Simulation summary

compound, symmetry, case, method, remark, result, expt.
Sr2ZrTiO6, "I4/m, #87", -, r²SCAN, -, average volume per atom 13.0 A^3/atom, -
ordered AlAs0.25P0.75, "P-43m, #215", -, MACE-MPA-0 (machine-learned potential), -, average volume per atom 21.3 A^3/atom, -
ordered Al0.5Ga0.5N, "P3m1, #156", -, DFT-LDA, -, theoretical density 4.842 g/cm3; mean nearest-neighbour (NN) spacing 1.896 angstrom; a-axis length 3.124 angstrom; lattice constant c 5.061 angstrom; ⟨d⟩ from the Al site to its 4 NNs 1.891 angstrom, -
Li2Zn, "P6/mmm, #191", -, r²SCAN, -, θD from the mean sound velocity 340.6 K, -
HgZnSSe, "P3m1, #156", "biaxial ε∥ = -2.4%, (10-10) plane", GGA-PBEsol, -, strain energy Es 8.032 meV atom⁻¹; half-trace of the in-plane stress tensor (compression negative) -2.222 GPa, -
CsRbMg2Cl6, P-6m2, -2% biaxial strain in the (0001) plane, GGA-PBE, -, strain energy Es 2.994 meV atom⁻¹; half-trace of the in-plane stress tensor (compression negative) -0.738 GPa, -
InGaAl6N8, "C2/m, #12", -, GGA-PBEsol, -, ⟨d⟩ from the In site to its 6 NNs 2.163 angstrom, -
Cs2CuScBr6, "P4/mmm, #123", -, PET-OMAD-S (machine-learned potential), without LO-TO splitting, highest optical phonon frequency at Γ 254 cm⁻¹, -
HfTi2N3, "Immm, #71", -, SevenNet-0 (machine-learned potential), -, bulk modulus K 280 GPa, -
SbTe, "P-3m1, #164", -, rev-vdW-DF2, -, calculated bandgap energy 0.00 eV, -
LuYAl2O6, "Imm2, #44", in the unit cell of LaYAl2O6, GGA-PBEsol, -, total (electronic + ionic) dielectric constant 59.8, -
CO2, "Ima2, #46", -, GGA-PBEsol, -, average volume per atom 9.2 A^3/atom, "CO2 (Pa-3): volume 14.82 Å³/atom (150 K, diffraction)"
ordered Mo0.5W0.5S2, "P-6m2, #187", "biaxial ε∥ = -1%, (0001) plane", PBE0@PBE, -, calculated bandgap energy 1.97 eV, "unstrained Mo0.5W0.5S2 (alloy, P63/mmc): band gap 1.4 eV (photoluminescence at ambient conditions)"
GeSc2Sb2Te7, "P-3m1, #164", -, HSE, doubtful: the gap is so narrow that the bands may be crossed or inverted, calculated smallest valence-to-conduction band gap at the same k-point 0.797 eV, -
Ga3SbAs2, "P3m1, #156", -, PET-OMat-S (machine-learned potential), -, average volume per atom 25.9 A^3/atom, -
HfTiGe2, Pmma, "+1.5% biaxial strain in the (001) plane, other dimensions held", GGA-PBE, -, DOS within ~0.2 eV of EF 0.520 states/eV per atom; strain energy Es 7.473 meV atom⁻¹; half-trace of the in-plane stress tensor (compression negative) 4.532 GPa, -